Ba2SbNbO6 (P4/mmm, no. 123)
functional: GGA-PBEsol
remark: doubtful
average DOS within approximately ±0.2 eV of the Fermi level: 0.169 states/eV per atom

CsBiO3 (Pm-3m), -0.8% uniaxial strain along [001]
functional: GGA-PBEsol
remark: doubtful
average DOS within approximately ±0.2 eV of the Fermi level: 0.599 states/eV per atom

RuVO4 (Cmmm, no. 65), 5 GPa
functional: r²SCAN
average DOS within approximately ±0.2 eV of the Fermi level: 0.581 states/eV per atom

NaLiNbO2 (P3m1, no. 156)
functional: LDA (VWN)
average DOS within approximately ±0.2 eV of the Fermi level: 0.341 states/eV per atom

NiAl3 (R-3m), +1.5% biaxial strain in the (0001) plane
functional: DFT-LDA
average DOS within approximately ±0.2 eV of the Fermi level: 0.301 states/eV per atom
mean in-plane stress (negative in compression): 2.384 GPa

TaNb2C3 (Immm)
functional: r2SCAN+rVV10
average DOS within approximately ±0.2 eV of the Fermi level: 0.319 states/eV per atom

ordered NiSi0.25Ge0.75 (Cm, no. 8)
functional: GGA-PBE
average DOS within approximately ±0.2 eV of the Fermi level: 0.360 states/eV per atom

Cu3PSb (Pmm2, no. 25), using the Cu3PAs cell parameters
functional: GGA-PBE
average DOS within approximately ±0.2 eV of the Fermi level: 0.474 states/eV per atom

ordered Hf0.5Zr0.5WRe (Imm2, no. 44)
functional: GGA-PBEsol
average DOS within approximately ±0.2 eV of the Fermi level: 0.639 states/eV per atom

Zr2CSi (Pmmn, no. 59), 1.5 GPa
functional: vdW-DF-cx
average DOS within approximately ±0.2 eV of the Fermi level: 0.263 states/eV per atom

hcp La
functional: GGA-PBEsol
average DOS within approximately ±0.2 eV of the Fermi level: 1.824 states/eV per atom
average Fermi velocity: 3.588 10⁵ m/s

NiAg3 (P4/mmm, no. 123), uniaxially strained by -1.5% along [110]
functional: DFT-LDA
remark: doubtful
average DOS within approximately ±0.2 eV of the Fermi level: 0.537 states/eV per atom

MnZnAsF (P3m1, no. 156), 6 GPa
functional: DFT-LDA
average DOS within approximately ±0.2 eV of the Fermi level: 0.331 states/eV per atom
average Fermi velocity: 4.109 10⁵ m/s
spin polarization near E_F: -27.97 %
maximum local spin moment: 4.410 Bohr magnetons

PtIrGeSi (Pmn2_1, no. 31)
functional: r²SCAN
average DOS within approximately ±0.2 eV of the Fermi level: 0.136 states/eV per atom

PdTeSe (P3m1, no. 156), +3% equibiaxial strain in (0001)
functional: PBE+D2
average DOS within approximately ±0.2 eV of the Fermi level: 0.453 states/eV per atom

TiNbAlC (P-3m1, no. 164), +1.5% biaxial (0001) strain at constant perpendicular cell length
functional: GGA-PBE
average DOS within approximately ±0.2 eV of the Fermi level: 0.321 states/eV per atom

CuGaS2 (P3m1, no. 156), +2% biaxial (10-10) strain at constant perpendicular cell length
functional: GGA-PBE
remark: doubtful: the average over energy may be far from the value at the Fermi level itself, and can even change the other way
average DOS within approximately ±0.2 eV of the Fermi level: 0.160 states/eV per atom

FeCoB2 (Pmn2_1, no. 31)
functional: rSCAN
average DOS within approximately ±0.2 eV of the Fermi level: 0.431 states/eV per atom
spin polarization near E_F: -57.62 %
maximum local spin moment: 1.716 Bohr magnetons

RhNiAl2 (P4/mmm)
functional: WC
average DOS within approximately ±0.2 eV of the Fermi level: 0.440 states/eV per atom
average Fermi velocity: 4.497 10⁵ m/s

Hg2AsCl (P3m1)
functional: GGA-PBE
average DOS within approximately ±0.2 eV of the Fermi level: 0.175 states/eV per atom

Ag (Im-3m)
functional: GGA-PBE
remark: doubtful
average DOS within approximately ±0.2 eV of the Fermi level: 0.289 states/eV per atom

Y2Re2AlSb (Amm2), on the lattice of Y2Mn2AlSb
functional: GGA-PBEsol
average DOS within approximately ±0.2 eV of the Fermi level: 0.616 states/eV per atom

MoReS4 (P-6m2, no. 187), 2 GPa
functional: r2SCAN+rVV10
average DOS within approximately ±0.2 eV of the Fermi level: 0.503 states/eV per atom

ordered NbTe1.5Se0.5 (P3m1, no. 156)
functional: r²SCAN
average DOS within approximately ±0.2 eV of the Fermi level: 0.820 states/eV per atom

Cu (Fm-3m)
functional: WC
average DOS within approximately ±0.2 eV of the Fermi level: 0.298 states/eV per atom
average Fermi velocity: 10.97 10⁵ m/s
shear modulus (VRH average): 56.52 GPa
Young's modulus E in the Hill approximation: 152.0 GPa
C11: 201.7 GPa
C12: 143.7 GPa
lab value: shear modulus 48.3 GPa (fcc), Young's modulus 120 GPa (hard drawn), C11 168.4 GPa (single crystal, 300 K), C12 121.4 GPa (single crystal, 300 K)

CsCl-type BeCo
functional: DFT-LDA
average DOS within approximately ±0.2 eV of the Fermi level: 0.925 states/eV per atom
average Fermi velocity: 3.576 10⁵ m/s
spin polarization near E_F: -39.04 %
maximum local spin moment: 0.346 Bohr magnetons

TiTaSiGe (Pmmm, no. 47), -1% equibiaxial strain in (001)
functional: TPSS
average DOS within approximately ±0.2 eV of the Fermi level: 0.464 states/eV per atom

TiNbN2 (P-6m2, no. 187), 4 GPa
functional: DFT-LDA
average DOS within approximately ±0.2 eV of the Fermi level: 0.437 states/eV per atom
average Fermi velocity: 3.872 10⁵ m/s

hexagonal NiTe, under uniaxial strain of -3% in the [0001] direction, other dimensions fixed
functional: r²SCAN
average DOS within approximately ±0.2 eV of the Fermi level: 0.566 states/eV per atom

beta-MgPd3
functional: WC
average DOS within approximately ±0.2 eV of the Fermi level: 0.950 states/eV per atom

Ti6IrAu (Pm-3, no. 200)
functional: DFT-LDA
average DOS within approximately ±0.2 eV of the Fermi level: 1.240 states/eV per atom

InAlO3 (Pm-3m, no. 221), 6 GPa
functional: revPBE
average DOS within approximately ±0.2 eV of the Fermi level: 0.252 states/eV per atom